{"compound": "AgCuAl2Se2Te2", "space_group": "C2", "method": "HSE", "heat of formation [eV/atom]": -0.63}
{"compound": "BaSrCu6Si2", "space_group": "P-4m2", "system": "1 + 1 superlattice", "method": "r²SCAN", "heat of formation [eV/atom]": -0.18}
{"compound": "AgCu2Pt", "space_group": "P2/c, No. 13", "system": "4 + 4 superlattice", "method": "PET-OMat-S (machine-learned potential)", "heat of formation [eV/atom]": -0.01}
{"compound": "BCNi4", "space_group": "P-6m2, No. 187", "system": "1 + 1 superlattice", "method": "SevenNet-0 (machine-learned potential)", "heat of formation [eV/atom]": 0.17}
{"compound": "LaScAg2Cd2P4", "space_group": "P3m1", "system": "1 + 1 superlattice", "method": "PET-OMat-S (machine-learned potential)", "heat of formation [eV/atom]": -0.61}
{"compound": "PtSiTi", "space_group": "Pnma, No. 62", "method": "BEEF-vdW", "remark": "doubtful: it includes the strain energy of another functional's geometry", "heat of formation [eV/atom]": -0.95}
{"compound": "AlGaMgSe4", "space_group": "P222, No. 16", "system": "1 + 1 superlattice", "method": "PET-OMAD-S (machine-learned potential)", "heat of formation [eV/atom]": -0.84}
{"compound": "GeSi3Sr4", "space_group": "Pmm2, No. 25", "method": "PET-MAD-S 1.6 (machine-learned potential)", "heat of formation [eV/atom]": -0.61}
{"compound": "CNbTi", "space_group": "P-3m1, No. 164", "system": "2 + 2 superlattice", "method": "r²SCAN+SOC", "remark": "doubtful: it includes the strain energy of another functional's geometry", "heat of formation [eV/atom]": -0.68}
{"compound": "Al2Co3Ni", "space_group": "P4/mmm, No. 123", "method": "DFT-LDA", "remark": "doubtful: it includes the strain energy of another functional's geometry", "heat of formation [eV/atom]": -0.37}
{"compound": "PtTi3", "space_group": "Pm-3m, No. 221", "method": "HSE", "remark": "doubtful: it includes the strain energy of another functional's geometry", "heat of formation [eV/atom]": -0.54}
{"compound": "AlCu2InV2", "space_group": "P4/nmm, No. 129", "system": "2 + 2 superlattice", "method": "PET-OMat-S (machine-learned potential)", "heat of formation [eV/atom]": -0.06}
{"compound": "C2CsN2Rb", "space_group": "Pm, No. 6", "system": "1 + 1 superlattice", "method": "GGA-PBEsol", "heat of formation [eV/atom]": -0.22}
{"compound": "AuSc", "space_group": "Pmma, No. 51", "method": "r²SCAN", "heat of formation [eV/atom]": -0.88, "measured": "AuSc (Pm-3m): formation enthalpy = -152 kJ/mol"}
{"compound": "AuCaCoSi2", "space_group": "I-4m2, No. 119", "method": "r²SCAN", "heat of formation [eV/atom]": -0.48}
{"compound": "CaGe2N2Sr", "space_group": "P21/m, No. 11", "system": "2 + 2 superlattice", "method": "HSE", "heat of formation [eV/atom]": -0.56}
{"compound": "CHfMgNb", "space_group": "P2/c, No. 13", "system": "2 + 2 superlattice", "method": "HSE", "heat of formation [eV/atom]": -0.46}
{"compound": "GeS4Sn", "space_group": "I-4, No. 82", "system": "1 + 1 superlattice", "method": "HSE", "heat of formation [eV/atom]": -0.37}
{"compound": "CrMoNi", "space_group": "Imma, No. 74", "method": "GGA-PBEsol", "heat of formation [eV/atom]": 0.03}
{"compound": "CoMn2NiSi2", "space_group": "P21/c, No. 14", "system": "2 + 2 superlattice", "method": "r²SCAN", "heat of formation [eV/atom]": -0.50}
{"compound": "FeB-type titanium monoboride", "method": "RPA@r²SCAN", "heat of formation [eV/atom]": -0.84, "measured": "formation enthalpy = -160.25 kJ/mol, or -0.83044 eV/atom (298 K)"}
{"compound": "Br3Cl3GeLiNaPb", "space_group": "R3, No. 146", "system": "1 + 1 superlattice", "method": "PBEsol+D3(BJ)", "remark": "doubtful: it includes the strain energy of another functional's geometry", "heat of formation [eV/atom]": -1.32}
{"compound": "AlMo2Nb", "space_group": "P4/mmm, No. 123", "method": "GGA-PBEsol", "heat of formation [eV/atom]": -0.06}
{"compound": "CoIn2", "space_group": "I4/mcm, No. 140", "method": "GGA-PBEsol", "heat of formation [eV/atom]": -0.01}